Computed values

Within PET-OMat-S (machine-learned potential), Au3CuSn4 [P-3m1] (remark: without LO-TO splitting) is found to have a top zone-centre optical mode of 205 1/cm.
W6FeNi [Pm-3] was studied in SevenNet-l3i5 (machine-learned potential) (remark: without LO-TO splitting), where its top zone-centre optical mode equals 245 1/cm.
KLaTi2O6 [Fm-3m] was studied in LDA+U (remark: without LO-TO splitting), where its top zone-centre optical mode equals 865 1/cm.
Within DFT (PBE), SrTiO3 [Amm2] (remark: without LO-TO splitting) is found to have a top zone-centre optical mode of 543 1/cm. Experimentally, SrTiO3 (cubic perovskite, Pm-3m) has a highest zone-centre phonon of 546 cm⁻¹ (earlier experimental reports).
MgZnW2O6 [R3] was studied in DFT (PBEsol) (remark: without LO-TO splitting), where its top zone-centre optical mode equals 707 1/cm.
gray selenium (Se) (uniaxially strained by -1.5% along [11-20]) was studied in r2SCAN+rVV10 (remark: doubtful: it relaxed to a cell whose proportions differ from the given one's by over 8%; without LO-TO splitting), where its top zone-centre optical mode equals 229 1/cm. Experimentally, unstrained Se (trigonal, P3121) has a highest zone-centre phonon of 233 cm⁻¹ (vibrational spectroscopy).
Within SevenNet-0 (machine-learned potential), Ti4CrFe2Co [R3m] (remark: without LO-TO splitting) is found to have a top zone-centre optical mode of 258 1/cm.
ZnSnPAs [Pmm2] (uniaxially strained by +0.5% along [010]) was studied in rev-vdW-DF2 (remark: without LO-TO splitting), where its top zone-centre optical mode equals 301 1/cm.
In3BN4 [P3m1] was studied in GFN1-xTB (tight binding) (remark: without LO-TO splitting), where its top zone-centre optical mode equals 1008 1/cm.
Within r2SCAN meta-GGA, NaLuO2 [R-3m] (remark: without LO-TO splitting) is found to have a top zone-centre optical mode of 510 1/cm.
La2SSe2 [P-6m2] (-1.2% isotropic strain within the (10-10) plane) was studied in PET-MAD-S 1.6+D3(BJ) (machine-learned potential) (remark: without LO-TO splitting), where its top zone-centre optical mode equals 318 1/cm.
ZnTe (+1.5% isotropic strain within the (110) plane) was studied in DFT (PBE) (remark: without LO-TO splitting), where its top zone-centre optical mode equals 166 1/cm. Experimentally, unstrained ZnTe (zinc blende, F-43m) has a highest zone-centre phonon of 177 cm⁻¹ (single crystal, 300 K, off-resonance Raman).
Sb2Te3 [R-3m] ((0001) in-plane biaxial strain of -1.5%, no out-of-plane cell relaxation) was studied in CHGNet 0.3.0+D3(BJ) (machine-learned potential) (remark: without LO-TO splitting), where its top zone-centre optical mode equals 143 1/cm. Experiment gives unstrained Sb2Te3 (rhombohedral, R-3m) a highest zone-centre phonon of 165 cm⁻¹ (Raman spectroscopy).
A sheet of SnCdSSe (-0.8% biaxial strain in its plane) was studied in DFT-LDA (remark: without LO-TO splitting), where its top zone-centre optical mode equals 252 1/cm.
CsCl-type NiAl (pressure: 4.5 GPa) was studied in MACE-MPA-0 (machine-learned potential) (remark: without LO-TO splitting), where its top zone-centre optical mode equals 293 1/cm.
In2GaSb2Bi [Imm2] was studied in DFT (PBEsol) (remark: without LO-TO splitting), where its top zone-centre optical mode equals 192 1/cm.
Within DFT (PBE), B2 RuAl (uniaxially strained by -1.2% along [110]) (remark: without LO-TO splitting) is found to have a top zone-centre optical mode of 320 1/cm.
cubic NbC was studied in MEAM (force field) (remark: without LO-TO splitting), where its top zone-centre optical mode equals 530 1/cm. When it is measured, the zone-centre TO phonon is 17 THz, or 567 cm⁻¹ (zone-centre optical mode, TO and LO not distinguished).
Pb2ZrTiO6 [P4/mmm] (in the unit cell of Ba2ZrTiO6) was studied in DFT (PBEsol) (remark: without LO-TO splitting), where its top zone-centre optical mode equals 696 1/cm.
wurtzite CdTe [P63mc] (+1.6% biaxial strain in the (0001) plane, other dimensions held) was studied in SevenNet-l3i5+D3(BJ) (machine-learned potential) (remark: without LO-TO splitting), where its top zone-centre optical mode equals 137 1/cm. Experimentally, unstrained CdTe (F-43m) has a highest zone-centre phonon of 141 cm⁻¹ (Raman scattering).
Within r2SCAN meta-GGA, TiSi2 [Fm-3m] (remark: without LO-TO splitting) is found to have a top zone-centre optical mode of 314 1/cm.
ZrMg3 [Pm-3m] was studied in PET-OMat-S (machine-learned potential) (remark: without LO-TO splitting), where its top zone-centre optical mode equals 255 1/cm.
Within DFT (PBE), KNaSbNbO6 [Pmmm] (remark: without LO-TO splitting) is found to have a top zone-centre optical mode of 827 1/cm.
ZrNbN2 [P-6m2] ((0001) in-plane biaxial strain of +3%, no out-of-plane cell relaxation) was studied in SevenNet-l3i5 (machine-learned potential) (remark: without LO-TO splitting), where its top zone-centre optical mode equals 658 1/cm.